{"compound": "chalcopyrite cadmium tin diphosphide", "method": "PBE", "volume [Å^3/atom]": 26.2}
{"compound": "scheelite-type calcium molybdenum oxide", "space_group": "No. 88", "method": "revPBE", "maximum Gamma-point phonon wavenumber with the LO-TO correction [cm^-1]": 874}
{"compound": "Ba2YInSe5", "space_group": "Cmc21", "method": "PBEsol", "volume [Å^3/atom]": 28.9, "observed": "volume 29.37 Å³/atom (153 K, diffraction)"}
{"compound": "monoclinic NaLiHSiB3O8", "space_group": "No. 14", "method": "LDA", "ΔEf [eV atom⁻¹]": -2.65}
{"compound": "type-I clathrate Ba4Au3Ge20", "method": "r2SCAN0", "lattice constant a [Å]": 10.779, "observed": "a = 10.797 Å (clathrate type I, 298 K)"}
{"compound": "theta-copper dialuminide", "method": "PBE", "volume [Å^3/atom]": 14.9, "observed": "volume 14.96 Å³/atom (diffraction)"}
{"compound": "Ca12Al14O33", "space_group": "I-4", "method": "rev-vdW-DF2", "remark": "without LO-TO splitting", "highest phonon wavenumber at q = 0 (without LO–TO splitting) [cm^-1]": 909}
{"compound": "monoclinic InBr3 (indium tribromide)", "space_group": "No. 12", "method": "SCAN", "ΔEf [eV atom⁻¹]": -0.97, "observed": "formation enthalpy -428.9 kJ/mol (298 K)"}